Relaxed structures from a DFT study of interstitial As in GeO2 (P3121)

They can include metastable forms and reference structures, such as a clean host or a free molecule. Learned potentials proposed many of the starting structures, and made any amorphous part.

A periodic cell (AsGe24O48, charge +2, atomic moments summing to 0.8 μB), relaxed in r2SCAN with forces of up to 0.32 eV/Å left:
73
Lattice="-4.9875 -8.6387 0 -9.9751 0 0 0 0 -11.3487" pbc="T T T"
Ge -3.709 -6.281 -11.333
Ge -8.682 -6.225 -11.283
Ge -6.143 -1.925 -11.338
O -6.953 -0.412 -10.964
O -4.257 -4.666 -10.902
O -1.543 -0.08 -10.902
O -9.39 -4.718 -10.675
O -11.312 -3.076 -10.046
O -13.84 -7.289 -9.897
O -8.784 -7.331 -9.928
O -6.277 -2.943 -9.904
Ge -12.772 -8.616 -9.465
Ge -7.623 -8.6 -9.538
Ge -5.247 -4.305 -9.478
O -3.626 -1.359 -9.09
O -6.248 -5.66 -8.991
O -8.781 -1.311 -8.906
O -11.455 -5.499 -8.635
Ge -10.817 -3.884 -8.566
O -11.636 -8.302 -8.151
O -6.671 -8.302 -8.075
O -4.172 -3.944 -8.107
O -9.209 -3.853 -7.903
Ge -3.576 -2.361 -7.665
Ge -6.009 -6.738 -7.61
Ge -11.088 -6.788 -7.461
Ge -8.441 -2.307 -7.504
O -1.792 -2.743 -7.241
O -9.38 -7.005 -7.12
O -4.34 -6.957 -7.09
O -6.771 -2.603 -7.077
O -6.839 -6.044 -6.206
O -4.266 -1.688 -6.193
O -9.33 -1.642 -6.111
O -11.847 -6.198 -5.978
Ge -8.52 -6.261 -5.774
Ge -10.982 -2.002 -5.676
Ge -5.952 -1.904 -5.67
Ge -13.57 -6.32 -5.621
O -9.248 -4.733 -5.288
O -4.157 -4.709 -5.182
O -1.744 -0.477 -5.213
O -6.697 -0.377 -5.217
O -11.272 -3.117 -4.356
O -8.725 -7.255 -4.323
O -6.181 -2.94 -4.267
O -13.832 -7.409 -4.25
Ge -10.248 -4.484 -3.866
Ge -2.802 -0.014 -3.875
Ge -5.146 -4.284 -3.791
Ge -7.741 -0.069 -3.819
O -6.28 -5.561 -3.351
O -3.923 -1.252 -3.355
O -8.795 -1.391 -3.26
O -11.342 -5.699 -3.234
O -9.145 -4.129 -2.511
O -11.734 -8.383 -2.395
O -6.824 -8.163 -2.403
O -4.157 -3.901 -2.372
Ge -8.465 -2.585 -2.01
Ge -11.132 -6.823 -1.879
Ge -6.222 -6.522 -1.9
Ge -3.703 -2.26 -1.911
O -1.993 -2.209 -1.481
O -4.597 -6.97 -1.357
O -9.461 -6.942 -1.36
O -6.841 -2.748 -1.407
Ge -0.905 -0.829 -1.022
O -9.56 -2.25 -0.575
O -11.991 -6.173 -0.463
O -7.058 -5.831 -0.524
O -4.498 -1.584 -0.497
As -10.697 -3.836 -0.202
